Relaxed structures from a DFT study of Sn on W's site in WS2 (P63/mmc)

They can include metastable forms and reference structures, such as a clean host or a free molecule. Learned potentials proposed many of the starting structures, and made any amorphous part.

A periodic cell (S36SnW17, charge -1, net moment 1 μB), relaxed in HSE06:
54
Lattice="9.5115 0 0 4.7557 8.2372 0 0 0 12.4942" pbc="T T T"
S 4.746 0.905 1.54
S 9.481 3.792 1.548
S 7.95 6.422 1.534
S 11.075 6.41 1.541
S 1.679 0.827 1.55
S 7.832 0.861 1.575
S 3.168 3.665 1.58
S 6.337 3.666 1.582
S 4.754 6.41 1.585
W 3.235 1.829 3.121
W 6.244 1.824 3.121
Sn 9.56 1.868 3.123
W 4.75 4.577 3.121
W 11.122 4.636 3.121
W 7.88 4.666 3.121
W 6.401 7.24 3.121
W 12.619 7.245 3.121
W 9.502 7.32 3.121
S 1.681 0.825 4.693
S 4.746 0.904 4.702
S 7.832 0.86 4.668
S 3.168 3.665 4.662
S 6.338 3.666 4.659
S 9.482 3.792 4.695
S 4.754 6.409 4.658
S 7.95 6.422 4.707
S 11.076 6.41 4.7
S 3.17 1.831 7.819
S 6.341 1.83 7.819
S 9.511 1.831 7.818
S 4.755 4.576 7.819
S 7.925 4.576 7.82
S 11.096 4.575 7.819
S 6.339 7.322 7.82
S 9.511 7.323 7.82
S 12.681 7.323 7.819
W 1.589 0.92 9.367
W 4.76 0.921 9.367
W 7.931 0.92 9.367
W 3.174 3.665 9.367
W 6.345 3.665 9.367
W 9.515 3.665 9.367
W 4.759 6.411 9.367
W 7.93 6.411 9.367
W 11.102 6.411 9.367
S 3.169 1.83 10.916
S 6.341 1.83 10.916
S 9.511 1.83 10.916
S 4.755 4.576 10.916
S 7.925 4.575 10.915
S 11.096 4.576 10.915
S 6.34 7.322 10.915
S 9.512 7.322 10.914
S 12.681 7.322 10.915

A periodic cell (S36SnW17, charge -2), relaxed in HSE06:
54
Lattice="9.5115 0 0 4.7557 8.2372 0 0 0 12.4942" pbc="T T T"
S 4.765 0.887 1.529
S 11.088 6.412 1.536
S 1.674 0.833 1.556
S 7.843 0.851 1.561
S 3.159 3.641 1.589
S 6.332 3.658 1.583
S 9.499 3.765 1.553
S 4.76 6.376 1.583
S 7.94 6.404 1.562
W 3.254 1.791 3.124
W 6.247 1.814 3.123
Sn 9.525 1.829 3.124
W 4.743 4.552 3.124
W 7.887 4.621 3.122
W 11.115 4.642 3.123
W 6.369 7.24 3.125
W 12.639 7.227 3.124
W 9.517 7.313 3.124
S 1.676 0.832 4.692
S 7.843 0.849 4.686
S 4.765 0.886 4.718
S 3.158 3.642 4.658
S 6.333 3.658 4.663
S 9.5 3.763 4.692
S 4.759 6.375 4.666
S 7.941 6.403 4.685
S 11.088 6.411 4.711
S 3.169 1.815 7.821
S 6.341 1.815 7.82
S 9.51 1.817 7.82
S 4.754 4.561 7.82
S 7.924 4.561 7.822
S 11.095 4.561 7.821
S 6.338 7.307 7.821
S 9.51 7.308 7.822
S 12.681 7.309 7.82
W 1.588 0.905 9.37
W 4.759 0.905 9.371
W 7.93 0.905 9.371
W 3.173 3.65 9.371
W 6.343 3.649 9.371
W 9.514 3.651 9.371
W 4.758 6.395 9.37
W 7.929 6.396 9.371
W 11.101 6.397 9.37
S 3.168 1.815 10.921
S 6.341 1.815 10.922
S 9.51 1.815 10.921
S 4.754 4.561 10.922
S 7.923 4.561 10.92
S 11.095 4.562 10.921
S 6.338 7.308 10.92
S 9.511 7.307 10.92
S 12.681 7.309 10.921

A periodic cell (S36SnW17, charge +2), relaxed in HSE06:
54
Lattice="9.5115 0 0 4.7557 8.2372 0 0 0 12.4942" pbc="T T T"
S 1.709 0.799 1.537
S 4.759 0.894 1.534
S 9.475 3.825 1.536
S 7.956 6.425 1.48
S 11.08 6.423 1.529
S 7.841 0.861 1.568
S 3.149 3.642 1.583
S 6.346 3.655 1.573
S 4.757 6.41 1.569
W 3.252 1.786 3.121
W 6.255 1.82 3.11
Sn 9.576 1.869 3.11
W 4.747 4.57 3.112
W 7.863 4.713 3.117
W 11.101 4.671 3.103
W 6.43 7.195 3.107
W 12.632 7.246 3.115
W 9.494 7.313 3.112
S 3.143 3.653 4.641
S 1.706 0.8 4.689
S 4.761 0.895 4.694
S 7.842 0.861 4.656
S 6.345 3.659 4.655
S 9.477 3.826 4.686
S 4.754 6.411 4.652
S 7.957 6.422 4.744
S 11.077 6.422 4.691
S 3.17 1.827 7.811
S 6.337 1.827 7.812
S 9.511 1.829 7.811
S 4.751 4.572 7.811
S 7.925 4.574 7.811
S 11.096 4.573 7.808
S 6.34 7.319 7.813
S 9.511 7.325 7.813
S 12.682 7.319 7.811
W 1.591 0.917 9.353
W 4.758 0.921 9.355
W 7.934 0.921 9.353
W 3.175 3.665 9.353
W 6.345 3.663 9.353
W 9.515 3.666 9.352
W 4.758 6.411 9.353
W 7.934 6.412 9.353
W 11.102 6.407 9.351
S 3.168 1.829 10.898
S 6.34 1.83 10.896
S 9.511 1.829 10.895
S 4.751 4.573 10.895
S 7.925 4.575 10.893
S 11.095 4.576 10.895
S 6.339 7.321 10.895
S 9.515 7.319 10.894
S 12.678 7.319 10.894

A periodic cell (S36SnW17, net moment 2 μB), relaxed in HSE06:
54
Lattice="9.5115 0 0 4.7557 8.2372 0 0 0 12.4942" pbc="T T T"
S 4.768 0.893 1.52
S 7.95 6.426 1.525
S 11.082 6.434 1.522
S 1.699 0.841 1.554
S 7.833 0.862 1.564
S 3.149 3.651 1.595
S 6.345 3.666 1.585
S 9.504 3.805 1.552
S 4.76 6.404 1.582
W 3.275 1.786 3.12
W 6.245 1.813 3.12
Sn 9.531 1.848 3.12
W 4.748 4.571 3.12
W 7.884 4.676 3.12
W 11.111 4.691 3.119
W 6.397 7.236 3.12
W 12.626 7.246 3.12
W 9.515 7.327 3.12
S 3.149 3.651 4.645
S 1.699 0.841 4.686
S 4.768 0.892 4.72
S 7.834 0.861 4.676
S 6.345 3.666 4.654
S 9.505 3.805 4.688
S 4.76 6.403 4.658
S 7.95 6.425 4.715
S 11.083 6.433 4.717
S 3.17 1.83 7.82
S 6.341 1.83 7.82
S 9.511 1.831 7.819
S 4.755 4.575 7.82
S 7.925 4.575 7.82
S 11.096 4.575 7.82
S 6.34 7.322 7.821
S 9.511 7.323 7.822
S 12.682 7.322 7.82
W 1.589 0.92 9.368
W 4.76 0.921 9.368
W 7.931 0.92 9.368
W 3.175 3.665 9.368
W 6.345 3.665 9.368
W 9.516 3.665 9.367
W 4.76 6.41 9.367
W 7.93 6.411 9.367
W 11.102 6.411 9.367
S 3.17 1.83 10.915
S 6.341 1.83 10.915
S 9.511 1.83 10.916
S 4.755 4.575 10.915
S 7.925 4.575 10.914
S 11.097 4.576 10.915
S 6.34 7.321 10.915
S 9.512 7.322 10.913
S 12.682 7.322 10.915

A periodic cell (S36SnW17, charge +1, net moment 1 μB), relaxed in DD-RSH-CAM:
54
Lattice="9.5115 0 0 4.7557 8.2372 0 0 0 12.4942" pbc="T T T"
S 1.7 0.81 1.545
S 4.751 0.897 1.535
S 9.477 3.82 1.545
S 7.954 6.428 1.494
S 11.073 6.421 1.532
S 7.826 0.857 1.562
S 3.153 3.655 1.585
S 6.346 3.656 1.578
S 4.751 6.417 1.576
W 3.249 1.798 3.122
W 6.249 1.812 3.12
Sn 9.552 1.861 3.126
W 4.753 4.578 3.121
W 7.864 4.708 3.122
W 11.106 4.67 3.119
W 6.419 7.205 3.12
W 12.619 7.249 3.122
W 9.496 7.318 3.121
S 1.701 0.808 4.699
S 4.752 0.897 4.707
S 7.824 0.855 4.684
S 3.153 3.656 4.656
S 6.345 3.656 4.664
S 9.477 3.824 4.698
S 4.752 6.416 4.666
S 7.954 6.427 4.747
S 11.072 6.419 4.709
S 3.17 1.829 7.818
S 6.339 1.829 7.818
S 9.511 1.83 7.817
S 4.753 4.575 7.818
S 7.924 4.575 7.819
S 11.097 4.575 7.817
S 6.339 7.322 7.821
S 9.512 7.324 7.82
S 12.681 7.321 7.817
W 1.59 0.92 9.368
W 4.76 0.921 9.368
W 7.931 0.92 9.367
W 3.174 3.665 9.367
W 6.344 3.665 9.367
W 9.516 3.665 9.366
W 4.759 6.41 9.367
W 7.931 6.412 9.367
W 11.102 6.411 9.367
S 3.17 1.831 10.918
S 6.34 1.83 10.917
S 9.51 1.831 10.917
S 4.753 4.574 10.917
S 7.925 4.575 10.914
S 11.095 4.576 10.916
S 6.339 7.321 10.915
S 9.513 7.322 10.915
S 12.68 7.321 10.916

A periodic cell (S36SnW17), relaxed in DD-RSH-CAM:
54
Lattice="9.5115 0 0 4.7557 8.2372 0 0 0 12.4942" pbc="T T T"
S 1.691 0.814 1.545
S 4.743 0.91 1.549
S 9.482 3.805 1.547
S 7.964 6.426 1.519
S 11.076 6.404 1.541
S 7.821 0.849 1.561
S 3.181 3.672 1.576
S 6.354 3.661 1.577
S 4.759 6.427 1.58
W 3.23 1.841 3.119
W 6.253 1.824 3.119
Sn 9.564 1.867 3.12
W 4.772 4.59 3.119
W 11.131 4.633 3.12
W 7.892 4.69 3.12
W 6.428 7.232 3.119
W 12.618 7.244 3.119
W 9.508 7.319 3.119
S 1.691 0.813 4.692
S 7.821 0.848 4.677
S 4.743 0.909 4.689
S 3.182 3.671 4.663
S 6.355 3.66 4.662
S 9.483 3.805 4.693
S 4.76 6.427 4.659
S 7.963 6.427 4.72
S 11.077 6.403 4.697
S 3.169 1.831 7.82
S 6.34 1.829 7.819
S 9.511 1.83 7.818
S 4.755 4.576 7.819
S 7.924 4.575 7.822
S 11.096 4.575 7.82
S 6.34 7.321 7.822
S 9.512 7.324 7.822
S 12.681 7.322 7.82
W 1.587 0.918 9.369
W 4.758 0.92 9.368
W 7.928 0.918 9.368
W 3.173 3.664 9.368
W 6.342 3.663 9.368
W 9.514 3.663 9.367
W 4.757 6.409 9.368
W 7.929 6.41 9.368
W 11.1 6.409 9.368
S 3.169 1.831 10.917
S 6.34 1.829 10.917
S 9.51 1.83 10.918
S 4.755 4.575 10.917
S 7.925 4.575 10.914
S 11.096 4.575 10.916
S 6.339 7.321 10.915
S 9.513 7.322 10.915
S 12.681 7.322 10.917

A periodic cell (S36SnW17, charge -1, net moment 1 μB), relaxed in DD-RSH-CAM with forces of up to 0.10 eV/Å left:
54
Lattice="9.5115 0 0 4.7557 8.2372 0 0 0 12.4942" pbc="T T T"
S 1.677 0.827 1.545
S 4.748 0.906 1.54
S 9.481 3.793 1.543
S 7.948 6.422 1.536
S 11.077 6.412 1.54
S 7.833 0.861 1.568
S 3.166 3.663 1.579
S 6.338 3.665 1.579
S 4.753 6.409 1.581
W 3.235 1.826 3.121
W 6.248 1.825 3.121
Sn 9.559 1.868 3.125
W 4.754 4.579 3.121
W 11.12 4.639 3.121
W 7.885 4.665 3.12
W 6.399 7.244 3.121
W 12.623 7.247 3.122
W 9.506 7.322 3.121
S 1.68 0.824 4.699
S 4.747 0.904 4.702
S 7.832 0.859 4.677
S 3.166 3.663 4.662
S 6.338 3.665 4.662
S 9.481 3.794 4.7
S 4.754 6.408 4.662
S 7.948 6.422 4.705
S 11.077 6.411 4.702
S 3.17 1.831 7.818
S 6.341 1.83 7.817
S 9.511 1.831 7.816
S 4.755 4.576 7.816
S 7.925 4.576 7.819
S 11.096 4.575 7.817
S 6.339 7.321 7.819
S 9.512 7.324 7.819
S 12.682 7.323 7.817
W 1.587 0.918 9.367
W 4.758 0.92 9.367
W 7.929 0.919 9.367
W 3.173 3.664 9.367
W 6.342 3.664 9.367
W 9.514 3.664 9.367
W 4.757 6.409 9.367
W 7.928 6.41 9.367
W 11.1 6.409 9.367
S 3.17 1.831 10.917
S 6.342 1.83 10.917
S 9.511 1.83 10.918
S 4.755 4.576 10.918
S 7.925 4.575 10.915
S 11.097 4.576 10.916
S 6.34 7.322 10.916
S 9.513 7.322 10.915
S 12.682 7.323 10.916

A periodic cell (S36SnW17, charge -2), relaxed in DD-RSH-CAM with forces of up to 0.10 eV/Å left:
54
Lattice="9.5115 0 0 4.7557 8.2372 0 0 0 12.4942" pbc="T T T"
S 4.764 0.886 1.526
S 9.499 3.767 1.548
S 11.087 6.412 1.532
S 1.675 0.833 1.552
S 7.84 0.85 1.556
S 3.157 3.64 1.587
S 6.333 3.656 1.579
S 4.759 6.378 1.581
S 7.94 6.405 1.558
W 3.257 1.789 3.124
W 6.247 1.812 3.123
Sn 9.526 1.83 3.124
W 4.746 4.554 3.124
W 7.892 4.625 3.122
W 11.114 4.646 3.123
W 6.375 7.243 3.125
W 12.637 7.228 3.124
W 9.518 7.314 3.124
S 1.677 0.831 4.698
S 7.841 0.848 4.691
S 4.766 0.885 4.721
S 3.156 3.64 4.66
S 6.334 3.656 4.665
S 9.499 3.764 4.697
S 4.758 6.377 4.669
S 7.941 6.403 4.689
S 11.087 6.411 4.715
S 3.17 1.816 7.82
S 6.341 1.815 7.82
S 9.51 1.817 7.819
S 4.754 4.561 7.817
S 7.924 4.561 7.821
S 11.095 4.561 7.82
S 6.338 7.306 7.821
S 9.511 7.308 7.821
S 12.681 7.309 7.819
W 1.586 0.903 9.37
W 4.758 0.904 9.371
W 7.928 0.904 9.371
W 3.172 3.649 9.371
W 6.34 3.648 9.371
W 9.513 3.65 9.372
W 4.756 6.393 9.371
W 7.927 6.395 9.371
W 11.099 6.396 9.37
S 3.169 1.816 10.922
S 6.341 1.815 10.923
S 9.511 1.816 10.922
S 4.754 4.561 10.924
S 7.923 4.561 10.92
S 11.096 4.562 10.921
S 6.338 7.307 10.921
S 9.511 7.307 10.921
S 12.681 7.309 10.921

A periodic cell (S36SnW17, charge +2), relaxed in DD-RSH-CAM:
54
Lattice="9.5115 0 0 4.7557 8.2372 0 0 0 12.4942" pbc="T T T"
S 1.71 0.799 1.53
S 4.759 0.896 1.533
S 9.475 3.827 1.529
S 7.956 6.425 1.48
S 11.081 6.422 1.528
S 7.84 0.86 1.56
S 3.152 3.643 1.578
S 6.346 3.656 1.568
S 4.757 6.41 1.564
W 3.248 1.789 3.121
W 6.258 1.822 3.11
Sn 9.575 1.869 3.11
W 4.748 4.571 3.112
W 7.864 4.709 3.117
W 11.101 4.666 3.103
W 6.427 7.197 3.106
W 12.634 7.248 3.115
W 9.495 7.313 3.112
S 3.145 3.654 4.645
S 1.707 0.798 4.694
S 4.761 0.897 4.695
S 7.841 0.861 4.663
S 6.345 3.66 4.66
S 9.476 3.827 4.691
S 4.755 6.411 4.657
S 7.957 6.423 4.744
S 11.079 6.421 4.692
S 3.17 1.827 7.809
S 6.337 1.827 7.81
S 9.51 1.829 7.808
S 4.751 4.571 7.809
S 7.925 4.573 7.809
S 11.095 4.572 7.806
S 6.339 7.319 7.812
S 9.511 7.325 7.811
S 12.681 7.319 7.808
W 1.591 0.917 9.353
W 4.758 0.921 9.356
W 7.934 0.921 9.353
W 3.175 3.664 9.353
W 6.345 3.663 9.353
W 9.515 3.666 9.353
W 4.758 6.411 9.353
W 7.934 6.412 9.353
W 11.102 6.407 9.351
S 3.167 1.829 10.901
S 6.34 1.83 10.899
S 9.511 1.829 10.898
S 4.75 4.573 10.898
S 7.924 4.575 10.895
S 11.094 4.576 10.898
S 6.338 7.321 10.897
S 9.515 7.318 10.896
S 12.678 7.319 10.897

A periodic cell (S36SnW17, net moment 2 μB), relaxed in DD-RSH-CAM with forces of up to 0.11 eV/Å left:
54
Lattice="9.5115 0 0 4.7557 8.2372 0 0 0 12.4942" pbc="T T T"
S 1.698 0.84 1.548
S 4.767 0.895 1.521
S 9.502 3.805 1.546
S 7.949 6.425 1.525
S 11.083 6.434 1.523
S 7.834 0.862 1.558
S 3.148 3.651 1.592
S 6.345 3.666 1.582
S 4.76 6.404 1.579
W 3.275 1.788 3.12
W 6.248 1.815 3.12
Sn 9.534 1.85 3.119
W 4.751 4.573 3.12
W 7.886 4.676 3.12
W 11.113 4.691 3.119
W 6.398 7.238 3.12
W 12.629 7.248 3.12
W 9.517 7.329 3.12
S 3.148 3.651 4.647
S 1.698 0.839 4.691
S 4.768 0.893 4.719
S 7.835 0.861 4.681
S 6.345 3.665 4.657
S 9.503 3.805 4.693
S 4.76 6.404 4.661
S 7.949 6.424 4.714
S 11.084 6.432 4.716
S 3.171 1.831 7.82
S 6.341 1.83 7.82
S 9.511 1.831 7.818
S 4.755 4.575 7.818
S 7.925 4.575 7.821
S 11.097 4.576 7.819
S 6.339 7.322 7.821
S 9.512 7.323 7.822
S 12.682 7.322 7.819
W 1.588 0.919 9.368
W 4.759 0.92 9.368
W 7.93 0.919 9.368
W 3.173 3.664 9.368
W 6.343 3.664 9.368
W 9.514 3.664 9.367
W 4.758 6.408 9.367
W 7.928 6.41 9.368
W 11.101 6.41 9.367
S 3.17 1.831 10.916
S 6.342 1.83 10.916
S 9.512 1.831 10.917
S 4.755 4.575 10.917
S 7.925 4.575 10.914
S 11.097 4.576 10.915
S 6.339 7.321 10.915
S 9.513 7.322 10.914
S 12.682 7.322 10.915
